Comparing methods with experiment: volume

CsTm(SeO3)Cl2 (P21/c): calculated: DFT-r2SCAN 24.67 Å³/atom | experiment: 24.56 Å³/atom (diffraction)
C12H8O3 (P-1): calculated: r²SCAN+rVV10 9.24 Å³/atom | experiment: 9.65 Å³/atom (120 K, diffraction)
RbCrUO6 (P21/c): calculated: r²SCAN+U 16.32 Å³/atom | experiment: 16.04 Å³/atom (293 K, diffraction)
TbPdTl (P-62m): calculated: BEEF-vdW 23.21 Å³/atom; DFT-PBE 22.77 Å³/atom; DFT-r2SCAN 22.14 Å³/atom | experiment: 21.80 Å³/atom (diffraction)
C19H15NO6S4 (P-1): calculated: rVV10 10.83 Å³/atom | experiment: 11.40 Å³/atom (300 K, diffraction)
HgAu2F8 (P4/mcc): calculated: DFT-r2SCAN 15.91 Å³/atom | experiment: 15.70 Å³/atom (diffraction)
La3Cd2As6 (C2/m): calculated: DFT-r2SCAN 24.86 Å³/atom | experiment: 24.46 Å³/atom (293 K, diffraction)
BaZn(CN2)2 (Pbca): calculated: DFT-r2SCAN 15.29 Å³/atom; r²SCAN+rVV10 14.93 Å³/atom | experiment: 15.29 Å³/atom (293 K, diffraction)